Calculated properties

According to LDA, an antimony-on-selenium substitution in hexagonal MoSSe in P-6m2 (substitution level 1/8) (remark: doubtful) has a total spin moment per cell of 0.058 μ_B and a max. atomic spin moment m_s of 0.006 μ_B.
According to PBE, the (001) surface of orthorhombic Ti3CN2 in Immm (18.2 Å thick) has a density of electronic states g(E) within roughly 0.2 eV on either side of the Fermi level of 0.380 states/eV per atom.
According to B3LYP, the (110) surface of monoclinic cadmium pyrovanadate (Cd2V2O7) in C2/m (11.1 Å thick) has a theoretical bandgap energy of 4.40 eV.
At the MS2 level, Ag substituting for Pb in a sheet of PbSb2Te4 (1 in 4) (remark: doubtful: it includes the strain energy of another functional's geometry) shows a substitution energy of 1.05 eV.
According to PBEsol, the (10-10) surface of 2H-SiC in P63mc (5.3 Å film, hydrogen-capped) has an E_vac − E_VBM of 5.05 eV.
At the rev-vdW-DF2 level, a sheet of SnSTe in P3m1 (3 layers) shows a density of electronic states g(E) within roughly 0.2 eV on either side of the Fermi level of 0.396 states/eV per atom.
According to PBE, the (001) surface of low cristobalite (silicon dioxide) (7.1 Å thick) has a theoretical min. direct gap of 3.535 eV. Experimentally, bulk SiO2 (P42/mnm) has an optical gap of 8.75 eV (single crystal, 290 K, optical absorption threshold).
At the BLYP level, the (110) surface of FePtNi2 in Imma (8.5 Å film) (remark: doubtful: it includes the strain energy of another functional's geometry) shows a surface formation energy of 1.32 J/m^2.